DFT results

compound  space group  system  functional  remark  result  observed
Al3VO7  R3m  on the lattice of Ga3VO7  G0W0+BSE  -  binding energy of the lowest direct exciton 1.994 eV; energy of the lowest bright exciton 4.540 eV; refractive index at 589 nm with excitons 1.836  -
Co2Pt  Cmcm  spins parallel  LDA  -  largest spin moment on one atom 1.705 μB  -
wolframite-type NiMoO4  -  -  PBEsol+DMFT  -  largest lasting moment of a d shell in the paramagnet 1.838 μB; largest instantaneous moment of a d shell 1.888 μB  -
Sn13C  Imm2  -  PET-OMAD-S (machine-learned potential)  -  bulk modulus 44 GPa  -
ScPt3Ge  P4mm  on the lattice of YPt3Ge  r2SCAN  -  density of states within about 0.2 eV of the Fermi level 0.370 states/eV per atom; Young's modulus (Hill average) 97.04 GPa; elastic constant C11 183.8 GPa; elastic constant C12 83.92 GPa; elastic constant C13 87.57 GPa; elastic constant C33 219.1 GPa  -
MgHf3N4  Pm-3m  -  vdW-DF-cx  -  Poisson's ratio (Hill average) 0.208; longitudinal speed of sound in a polycrystal 6.619 km/s; transverse speed of sound in a polycrystal 4.017 km/s; elastic Debye temperature 588.7 K  -
Li3AcBi2  P-3m1  -  N12-SX  -  mean electron mass 0.22 m_e  -
Cd2MnPN4  Amm2  on the lattice of Zn2MnPN4  r2SCAN-L  -  calculated band gap 0.5 eV  -
NpP  Fm-3m  -  LDA (VWN)  -  density of states within about 0.2 eV of the Fermi level 3.547 states/eV per atom; mean Fermi velocity 0.885 10⁵ m/s; spin polarisation near the Fermi level 86.74 %; largest spin moment on one atom 3.239 μB  ordered moment 2.3 μB (NaCl type, for Np, larger of two moments in 3+3- structure)
MoRh3Al2  P4/mmm  +0.75% uniaxial strain along [001]  MACE-MPA-0 (machine-learned potential)  -  energy relative to the unstrained cell 0.526 meV/atom; uniaxial stress, positive in tension 1.617 GPa  -
Ru5Pt4  I4/mmm  +3% uniaxial strain along [110]  r2SCAN+SOC  -  volume 14 Å³/atom  -
Zr4VCrN6  C2/m  -  r2SCAN  -  volume 11 Å³/atom  -
MnCoNi14  Amm2  -1.2% uniaxial strain along [010]  MEAM (force field)  -  energy relative to the unstrained cell 1.282 meV/atom; uniaxial stress, positive in tension -3.172 GPa  -
Ni5GeAs  P4/mmm  -  HSE06  -  volume 12 Å³/atom  -
SrPtAg4  P-6m2  -  TM  -  energy of formation -0.2 eV/atom  -
C17H10N5O8Se4  P-1  -  rVV10  doubtful  mean electron mass 5.97 m_e  -
PtPd6Hg  P4/mmm  -  PET-OMat-S (machine-learned potential)  -  volume 16 Å³/atom  -
BaSc2Te4O12  P-1  -1.2% uniaxial strain along [100]  HSE06  -  calculated smallest direct gap 4.902 eV; median energy of the optical transitions 8.849 eV  -
LaLuO3  P3m1  +1.5% uniaxial strain along [11-20], other dimensions held  HSE06@PBE  -  calculated smallest direct gap 6.167 eV  unstrained LaLuO3 (perovskite, Pnma): optical gap 5.6 eV
Ag2ZnCl4  C2  -  PBEsol  -  volume 25 Å³/atom  -
BaSrAgBi  F-43m  +1% biaxial strain in the (111) plane  HSE06  -  calculated band gap 0.2 eV  -
Pd2CuSn  Fm-3m  on the lattice of Ni2CuSn  r2SCAN  -  mean distance to the nearest neighbour 2.564 Å; mean distance from the Pd site to its 8 nearest neighbours 2.564 Å  -
L21 ZrCo2Ga  -  -  OFR2  -  energy of formation -0.5 eV/atom  -
MnGe2SeTe2  I4/mmm  -  r2SCAN  not the ground state  volume 25 Å³/atom  -
W3VS8  P-6m2  -  rev-vdW-DF2  -  volume 18 Å³/atom  -
Y4SeTe5  C2/m  +1.2% biaxial strain in the (010) plane  r2SCAN  -  longest distance from Se to its first shell of neighbours 3.151 Å; strain normal to the (010) plane -0.568 %  -
rock-salt SnTe  Fm-3m  -0.8% uniaxial strain along [001]  HSE06  -  volume 32 Å³/atom  unstrained SnTe (Fm-3m): volume 31.11 Å³/atom (diffraction)
BaMg2LaCo  P4/mmm  -  LDA (VWN)  -  density of states within about 0.2 eV of the Fermi level 0.771 states/eV per atom  -
C12H12S4  P2_1/c  at 2 GPa  r2SCAN+D3(BJ)  -  calculated band gap 1.3 eV  -
Nb3Ga2  P4/mbm  -  PBEsol  -  energy of formation -0.4 eV/atom  -
RuPt  P4/mmm  +3.38% shear strain between [001] and [100]  r2SCAN-L  -  density of states within about 0.2 eV of the Fermi level 1.475 states/eV per atom; mean Fermi velocity 4.422 10⁵ m/s; energy relative to the unstrained cell 10.19 meV/atom; shear stress 6.426 GPa  -
SrCa3Ir2Ag2N2  Pmma  -  r2SCAN+SOC  -  volume 20 Å³/atom  -